First-principles data

| Crystal | Space group | System | Method | Remark | Calculated band gap [eV] | experiment |
|---|---|---|---|---|---|---|
| GaIn2Cu3Te6 | Cm | - | DFT-PBEsol | - | 0.00 | - |
| scheelite-type HfSiO4 | I41/a | - | DFT (LDA) | - | 4.83 | HfSiO4 (amorphous): band gap = 6.0 eV |
| tetragonal silver thiogallate | - | - | DFT-r2SCAN | - | 1.57 | band gap = 2.7 eV (77 K, photoluminescence excitation) |
| AlBP2 | Pmn2_1 | +2.4% uniaxial deformation along [001], cell otherwise fixed | GW (G0W0 from r²SCAN) | - | 1.53 | - |
| vanadium nitride | I4_1md | - | DFT-r2SCAN | doubtful: the gap is so narrow that the bands may be crossed or inverted | 0.10 | VN (NaCl type, Fm-3m): band gap = 0 eV (a metal, no gap) |
| ordered WSe0.25S0.75Te | Cm | - | HSE06+D3(BJ) | - | 1.26 | - |
| WV2B6 | R-3m | - | LDA (VWN) | - | 0.00 | - |
| CdPbSe2 | Pmc2_1 | - | DFT-HSE06 | - | 1.92 | - |